SrMg2Al2 (I4/mmm), on the lattice of SrMg2In2 / optB86b-vdW / density of states within about 0.2 eV of the Fermi energy: 0.503 states/eV per atom
Ga$_3$SiCN$_3$ (#6) / PBEsol / volume: 11.0 Å3/atom
RbNaCdO2 (C2/m) / r2SCAN / electron band mass: 0.31 m0
Ti$_2$SSe$_3$ (#6), uniaxially strained by +1.5% along [100] / rVV10 / a-axis lattice constant: 6.111 Å / cell length b: 3.536 Å / unit cell dimension c: 6.128 Å / theoretical density: 4.574 g/cm³ / mean nearest-neighbour distance: 2.508 Å / minimum first-shell distance around Se: 2.569 Å
BeHg$_2$Zn$_2$Se$_5$ (#119), uniaxially strained by -2.4% along [100] / PET-OMAD-S+D3(BJ) (machine-learned potential) / minimum optical phonon frequency ω$_{min}$ at the Γ point (imaginary modes negative): 22.98 1/cm
Li$_2$Ca$_2$SbBi (#187) / r2SCAN+D4 / formation enthalpy: -1.00 eV atom⁻¹
CdAlGaSe$_2$Te$_2$ (#5) / PBEsol / formation enthalpy: -0.51 eV atom⁻¹
InAlP$_2$ (#31) / r2SCAN+D3(BJ)+SOC / calculated energy gap: 1.83 eV; vs experimental value: Al0.5In0.5P (alloy, F-43m): smallest direct gap = 2.69 eV (film, 5 K)